{"formula": "tetragonal Ba2S", "sg": "P4/nmm", "case": "S-site Se, on 1 of 8 sublattice sites", "xc": "GGA-PBEsol", "density of states within about 0.4 eV of the Fermi energy [states/eV per atom]": 0.839}
{"formula": "tetragonal HfNb4N5", "sg": "I4/m", "xc": "r2SCAN+SOC", "formation energy [eV/atom]": -1.35}
{"formula": "CaBi2S4", "case": "neutral S monovacancy (6-fold site) in a sheet, 28-atom supercell, elemental reference states", "xc": "r²SCAN", "defect formation enthalpy ΔHf [eV]": 3.31}
{"formula": "tetragonal GaAl4P2As3", "sg": "I-4m2", "xc": "GGA-PBEsol", "wavenumber of the lowest-lying optical phonon at the Brillouin zone centre (negative if imaginary) [cm-1]": 71.75}
{"formula": "tetragonal BaFeRhP2", "sg": "I-4m2", "case": "neutral Fe-on-Rh antisite defect, 25-atom supercell, elemental reference states", "xc": "r2SCAN+rVV10", "remark": "doubtful: it includes the strain energy of another functional's geometry", "defect formation enthalpy ΔHf [eV]": 0.71}
{"formula": "orthorhombic potassium trichlorocadmate (KCdCl3)", "sg": "Imma", "case": "Cd-site Zn, on 1 of 6 sublattice sites", "xc": "HSE", "substitutional energy [eV]": 0.03}
{"formula": "Sc2TiNbGe2", "sg": "P-4m2", "case": "(001) surface, 22.0 Å film", "xc": "r2SCAN+SOC", "calculated energy band gap [eV]": 0.00}
{"formula": "monoclinic Sr2SnS3", "sg": "C2/c", "case": "(110)-oriented surface, 10.8 Å thick film", "xc": "HISS", "calculated energy band gap [eV]": 2.93}
{"formula": "orthorhombic CaMgGe", "sg": "Pnma", "case": "(001)-oriented surface, 8.3 Å thick film", "xc": "r2SCAN+rVV10", "E_surf [J/m2]": 0.99}
{"formula": "LaPtRhGe2", "sg": "P4/nmm", "case": "(100) surface, 8.5 Å film", "xc": "GGA-PBEsol", "WF [eV]": 4.09}
{"formula": "ZrN", "sg": "I4/mmm", "case": "neutral B interstitial, under +1.6% of biaxial strain in the (001) plane, 32-atom cell, Zr-rich", "xc": "r²SCAN", "defect formation enthalpy ΔHf [eV]": 3.28}
{"formula": "orthorhombic Cr3CN", "sg": "Cmcm", "case": "(110)-oriented surface, 10.5 Å thick film", "xc": "r²SCAN", "density of states within about 0.2 eV of the Fermi energy [states/eV per atom]": 0.842}
{"formula": "In2Se", "sg": "C2/m", "case": "Pb substituting for In (next to 4 In and 2 Se), 1 in 16", "xc": "HSE", "density of states within about 0.4 eV of the Fermi energy [states/eV per atom]": 0.197}
{"formula": "tetragonal Sc5SnBi4", "sg": "I4/m", "xc": "r2SCAN+D3(BJ)+SOC", "density of states within about 0.2 eV of the Fermi energy [states/eV per atom]": 0.261}
{"formula": "monoclinic Rh3PtGa2", "sg": "P2/m", "xc": "GGA-PBEsol", "density of states within about 0.4 eV of the Fermi energy [states/eV per atom]": 0.695}
{"formula": "rhombohedral Na2TlSbI6", "sg": "R3", "case": "Na-site Mg (site 1 of 2), on 1 of 8 sublattice sites", "xc": "r²SCAN", "total spin moment per cell [μB]": 1, "largest local magnetic moment (spin contribution) [μB]": 0.166}
{"formula": "cubic CeCu2In", "sg": "Fm-3m", "case": "neutral In monovacancy, simulation box of 32 atoms", "xc": "BEEF-vdW", "remark": "doubtful", "total spin moment per cell [μB]": 5.699}
{"formula": "stannite CuZn2InS4", "sg": "I-42m", "xc": "GGA-PBEsol", "formation energy [eV/atom]": -0.67}
{"formula": "orthorhombic In2Ga4AlSb7", "sg": "Imm2", "case": "Sb-site Te (next to 1 Ga and 3 In), on 1 of 14 sublattice sites", "xc": "HSE", "remark": "doubtful", "substitutional energy [eV]": 0.39}
{"formula": "monoclinic KAsSe2", "sg": "Cc", "case": "Se-site I (site 2 of 4), on 1 of 16 sublattice sites", "xc": "mBEEF", "total spin moment per cell [μB]": 1.004, "largest local magnetic moment (spin contribution) [μB]": 0.245}
{"formula": "orthorhombic YSc2InN4", "sg": "Imma", "case": "(110)-oriented surface, 9.2 Å thick film", "xc": "r²SCAN", "E_surf [J/m2]": 1.12}
{"formula": "tetragonal Hf4Pd", "sg": "I4/mmm", "xc": "PBEsol+DMFT", "long-time d-shell moment in the paramagnet (maximum over sites) [μB]": 0.025, "largest instantaneous d-shell moment m_inst [μB]": 0.794, "m*/m_band": 1.003}
{"formula": "trigonal InAl5As2Sb4", "sg": "P3m1", "case": "Sb-site Se (site 3 of 4), on 1 of 12 sublattice sites", "xc": "r²SCAN", "length of lattice vector a [Å]": 4.300, "lattice constant c [Å]": 20.94, "⟨d⟩ from the doped site to its 4 NNs [Å]": 2.597, "relative change in mean atomic volume [%]": -0.454}
{"formula": "tetragonal Pd4CuAl3", "sg": "P4/mmm", "case": "(110)-oriented surface, 8.6 Å thick film", "xc": "PET-OMAD-S (machine-learned potential)", "E_surf [J/m2]": 1.30}
{"formula": "orthorhombic Sr2ZnPAs", "sg": "Cmc21", "case": "(100)-oriented surface, 6.3 Å thick film", "xc": "r²SCAN", "E_surf [J/m2]": 0.97}
{"formula": "hexagonal InGaO3", "sg": "P63/mmc", "case": "Be substituting for In, 1 in 6", "xc": "r²SCAN", "substitutional energy [eV]": 2.03}
{"formula": "monoclinic Hf3ZrSe6Te2", "sg": "Cm", "case": "nanosheet, 1L", "xc": "HSE06+D3", "cleavage energy [J/m2]": 0.24}
{"formula": "orthorhombic distrontium stannate (Sr2SnO4)", "sg": "Cmce", "case": "Sn-site Ge, on 1 of 4 sublattice sites", "observed": "undoped Sr2SnO4 (Cmce): optical gap = 4.6 eV (roughly, at an unstated temperature, by optical absorption)", "xc": "HSE", "calculated maximum gap around the Fermi energy [eV]": 4.601, "calculated E_gap (HOMO-LUMO) [eV]": 4.601}
{"formula": "hexagonal Cr2RhN", "sg": "P-6m2", "case": "neutral Cr-on-Rh antisite defect, simulation box of 36 atoms", "xc": "GGA-PBEsol", "density of states within about 0.4 eV of the Fermi energy [states/eV per atom]": 0.861}
{"formula": "rhombohedral MgLa2HfO6", "sg": "R-3", "case": "(11-20)-oriented surface, 11.4 Å thick film", "xc": "r²SCAN", "remark": "doubtful: the reference from which the result counts may be unsound", "E_surf [J/m2]": 1.21}
{"formula": "BaTiO3", "sg": "C2/c", "case": "(001) surface, 11.9 Å film", "observed": "BaTiO3 (P4mm): band gap = 3.3 eV (n-type)", "xc": "HISS", "calculated energy band gap [eV]": 6.04}
{"formula": "tetragonal BaLaCuO4", "sg": "I4mm", "case": "neutral Cu monovacancy, simulation box of 35 atoms", "xc": "HSE", "density of states within about 0.4 eV of the Fermi energy [states/eV per atom]": 0.165}